First-principles data

ordered Al$_{0.5}$In$_{0.5}$N [P$\bar{4}$m2] by GGA-PBEsol => average κ$_{L}$ at 300 K 105.5 W/(m K), in-plane (⊥ c) lattice thermal conductivity at 300 K 118.6 W/(m K), lattice thermal conductivity in the c direction at 300 K 79.31 W/(m K), directionally averaged lattice thermal conductivity at 300 K without isotope scattering 106.7 W/(m K)
ordered MgS$_{0.25}$Se$_{0.75}$ [Pm$\bar{3}$m] by PET-OMAD-S (machine-learned potential) => average κ$_{L}$ at 300 K 9.302 W/(m K), directionally averaged lattice thermal conductivity at 300 K without isotope scattering 9.487 W/(m K)
Al$_{3}$NAs$_{2}$ [I$\bar{4}$m2], at 8 GPa by PET-OMat-S+D3(BJ) (machine-learned potential) => average κ$_{L}$ at 300 K 19.72 W/(m K), in-plane (⊥ c) lattice thermal conductivity at 300 K 24.41 W/(m K), directionally averaged lattice thermal conductivity at 300 K without isotope scattering 19.72 W/(m K)
AgAlO2 [P63/mmc] by PET-MAD-S 1.6 (machine-learned potential) => average κ$_{L}$ at 300 K 43.68 W/(m K), in-plane (⊥ c) lattice thermal conductivity at 300 K 47.34 W/(m K), lattice thermal conductivity in the c direction at 300 K 36.37 W/(m K), directionally averaged lattice thermal conductivity at 300 K without isotope scattering 44.29 W/(m K)
LiBeAs [P4/nmm], -1.5% biaxial strain parallel to (100) by PET-OMat-S (machine-learned potential) => average κ$_{L}$ at 300 K 9.503 W/(m K), in-plane (⊥ c) lattice thermal conductivity at 300 K 11.31 W/(m K), lattice thermal conductivity in the c direction at 300 K 5.880 W/(m K), directionally averaged lattice thermal conductivity at 300 K without isotope scattering 9.521 W/(m K)
CdI2-type SnSe$_{2}$ by r2SCAN+D3(BJ) => average κ$_{L}$ at 300 K 6.931 W/(m K), in-plane (⊥ c) lattice thermal conductivity at 300 K 9.690 W/(m K), directionally averaged lattice thermal conductivity at 300 K without isotope scattering 7.064 W/(m K); vs observed: thermal conductivity 0.9 W/(m K) (single crystal, along c, 300 K, laser flash), thermal conductivity 6.9 W/(m K) (single crystal, in the basal plane, 300 K, laser flash)
ordered Hg$_{0.4}$Zn$_{0.6}$S$_{0.8}$Se$_{0.2}$ [I$\bar{4}$m2] by GGA-PBEsol (remark: doubtful: two programs disagree under PBEsol) => average κ$_{L}$ at 300 K 1.088 W/(m K), directionally averaged lattice thermal conductivity at 300 K without isotope scattering 1.117 W/(m K)
ordered CdS$_{0.25}$Se$_{0.75}$ [P$\bar{4}$3m] by PET-OMAD-S (machine-learned potential) => average κ$_{L}$ at 300 K 7.477 W/(m K), directionally averaged lattice thermal conductivity at 300 K without isotope scattering 7.703 W/(m K)